Simulation summary

Q: What does DFT-r2SCAN give for Hf$_{4}$ZrNbN$_{6}$ in P3m1 (ε$_{biax}$ = -1.5% in the (0001) plane)?
A: The density of states N(E) averaged over approximately E$_{F}$ ± 0.4 eV is 0.300 states/eV per atom and the average in-plane stress (tensile positive) is -7.599 GPa.

Q: What does SCAN give for NbAg in Cmmm (in the MoAg lattice)?
A: The density of states N(E) averaged over approximately E$_{F}$ ± 0.2 eV is 0.639 states/eV per atom.

Task: estimate the MACE-MPA-0 (machine-learned potential) result for Ti2NbTa2C5 in R3m (+1% biaxial strain in the (10-10) plane).
Answer: strain energy 4.199 meV per atom and average in-plane stress (tensile positive) 6.111 GPa

Q: What does DFT-PBE give for TiN (in the ZrN lattice) (remark: without LO-TO splitting)?
A: The maximum zone-center phonon frequency (no LO-TO splitting) is 244 cm^-1.

Task: estimate the SevenNet-0 (machine-learned potential) result for a nanosheet of BO$_{2}$N (+1% in-plane uniaxial strain perpendicular to the shortest lattice vector).
Answer: lowest zone-centre optic mode frequency (negative when imaginary) -591.4 cm^-1

Task: estimate the TPSS result for SiSn in P6$_{3}$mc.
Answer: lowest zone-centre optic mode frequency (negative when imaginary) 44.31 cm^-1

Q: What does LAK give for Pb$_{2}$BiTaO$_{6}$ in I4/m?
A: The calculated minimum vertical band gap is 2.455 eV.

Q: What does DFT (LDA) give for a nanosheet of TaReSe$_{4}$?
A: The electron affinity χ is 4.2 eV.

Q: What does DFT (LDA) give for Sc2AlN3 in I4/mmm (remark: doubtful: the gap is so narrow that the bands may be crossed or inverted)?
A: The calculated minimum vertical band gap is 0.259 eV.

Q: What does DFT-r2SCAN give for ZrTi$_{3}$NbN$_{5}$ in I4mm?
A: The density of states N(E) averaged over approximately E$_{F}$ ± 0.2 eV is 0.384 states/eV per atom.

Task: estimate the GW (G0W0@PBE) result for CaCd$_{2}$P$_{2}$ in P$\bar{3}$m1 (under an applied pressure of 6 GPa).
Answer: calculated band gap 1.7 eV
When CaCd2P2 (P-3m1) at ambient pressure is measured, the band gap is 1.58 eV (powder, photoluminescence).

Q: What does PBE+D3(BJ) give for Ca2Mg2OF6 in Pmmn (+2% biaxial strain in the (001) plane) (remark: doubtful)?
A: The hole effective mass (harmonic mean over directions) is 9.335 m₀.

Q: What does rev-vdW-DF2 give for MnS$_{2}$ in R$\bar{3}$m?
A: The ρ$_{calc}$ is 3.715 g cm⁻³, the average distance from each atom to its closest neighbor is 2.320 angstrom, the lattice constant a is 3.271 angstrom, the cell parameter along the c axis is 17.23 angstrom and the mean distance d$_{avg}$ of the 6 nearest atoms from the Mn site is 2.320 angstrom.
As measured, MnS2 (Pa-3) has a density of 3.463 g/cm³ (specific gravity relative to water).

Q: What does DFT-PBEsol give for Cd2Nb in Fddd (on the lattice of Mg2Nb)?
A: The average distance from each atom to its closest neighbor is 2.789 angstrom and the mean distance d$_{avg}$ of the 13 nearest atoms from the Cd site is 3.201 angstrom.

Task: estimate the DFT-PBE result for Au7Ag3Sn2Bi3 in P3m1 (at 3 GPa).
Answer: lattice constant a 4.594 angstrom, cell parameter along the c axis 18.80 angstrom, ρ$_{calc}$ 12.40 g cm⁻³, average distance from each atom to its closest neighbor 2.836 angstrom, minimum first-shell coordination distance d$_{min}$ of Sn 2.801 angstrom and distance from tin to the furthest atom in its first coordination sphere 3.277 angstrom

Task: estimate the DFT-PBEsol result for TaNb$_{4}$N$_{5}$ in Amm2 (ε$_{biax}$ = -1.6% in the (001) plane).
Answer: V/N 10 Å3/atom

Q: What does DFT (LDA) give for CdHg$_{2}$Zn$_{5}$Te$_{8}$ in Pm?
A: The ΔH$_{f}$ is -0.3 eV atom⁻¹.

Task: estimate the rSCAN result for thortveitite-type Cd$_{2}$V$_{2}$O$_{7}$ (ε$_{biax}$ = -2.4% in the (001) plane).
Answer: calculated band gap 2.8 eV

Task: estimate the DFT-PBEsol result for Zr$_{2}$Nb$_{3}$C$_{2}$N$_{3}$ in R3m (+2% biaxial strain in (11$\bar{2}$0), no Poisson relaxation).
Answer: density of states N(E) averaged over approximately E$_{F}$ ± 0.2 eV 0.353 states/eV per atom, strain energy 18.28 meV per atom and average in-plane stress (tensile positive) 12.70 GPa

Task: estimate the DFT-PBE result for B1 HfC (-2% uniaxial deformation along [001]).
Answer: density of states N(E) averaged over approximately E$_{F}$ ± 0.2 eV 0.140 states/eV per atom, strain energy 8.000 meV per atom and applied uniaxial stress (σ > 0 for tension) -10.54 GPa

Task: estimate the PET-OMat-S (machine-learned potential) result for CoPdNi$_{2}$ in I$\bar{4}$m2.
Answer: V/N 12 Å3/atom

Q: What does PET-MAD-S 1.6 (machine-learned potential) give for ZrW$_{3}$O$_{8}$ in P1?
A: The V/N is 11 Å3/atom.

Task: estimate the DFT (LDA) result for CdSnS2 in R3m (-1.5% uniaxial strain along [1-100]).
Answer: strain energy 0.651 meV per atom and applied uniaxial stress (σ > 0 for tension) -0.546 GPa

Q: What does PET-MAD-S 1.6 (machine-learned potential) give for AlN in Fm-3m?
A: The B$_{0}$ is 230 GPa.
As measured, AlN (Fm-3m) has a bulk modulus of 221 GPa (rock-salt, high-pressure phase, zero-pressure value, energy-dispersive XRD).